beta-lutetium pyrosilicate, shear strain of +3.38% between the [001] and [010] directions / optB86b-vdW / calculated Eg (direct): 4.682 eV; vs experiment: unstrained Lu2Si2O7 (C2/m): optical gap = 7.15 eV (10 K, exciton peak in synchrotron VUV luminescence excitation)